According to GGA-PBE, the (110) face of TiVSi₄ (space group No. 22) (4.1 Å slab) has an electron work function of 3.97 eV. At the GGA-PBEsol level, the (0001) face of Fe₂Ni (space group No. 164) (7.2 Å slab) shows an electron work function of 4.04 eV. According to GGA-PBEsol, the (112̄0) face of Au₆Cu (space group No. 166) (7.3 Å slab) has an electron work function of 5.02 eV. According to DFT-LDA, the (010) surface of MoWSi4 (space group Cmmm) (11.7 Å film) has an electron work function of 4.53 eV. At the GGA-PBE level, the (112̄0) face of NiHI (space group No. 194) (11.1 Å slab) shows an electron work function of 5.23 eV. At the vdW-DF level, the (001) face of Ag (metallic silver) (10.1 Å slab) shows an electron work function of 4.09 eV. In the lab, the (001) surface of Ag (Fm-3m) shows a work function of 4.64 eV (fcc, single crystal, (001) face). At the GGA-PBE level, the (112̄0) face of HfZr (space group No. 187) (9.7 Å slab) shows an electron work function of 3.14 eV. According to rev-vdW-DF2, a sheet of tetragonal FeTe (space group P4/nmm) (3 layers) has an electron work function of 4.53 eV. In experiments on FeTe (P4/nmm), the work function is 4.43 eV (film, 10 layers, (001) face, UPS). According to GGA-PBE, the (100) face of FeNiSi₂ (space group No. 4) (8.9 Å slab) (remark: doubtful) has an electron work function of 4.56 eV. At the GGA-PBEsol level, a film, in (001) orientation, of W₂MoSi₆ (~10 Å thick ({100} of the parent tetragonal lattice)) shows an electron work function of 5.07 eV. According to GGA-PBE, the (110) face of potarite (PdHg) (10.6 Å slab) has an electron work function of 4.40 eV. At the GGA-PBEsol level, the (100) surface of FeNiB2 (space group Pmn21) (6.1 Å film) (remark: doubtful) shows an electron work function of 5.17 eV.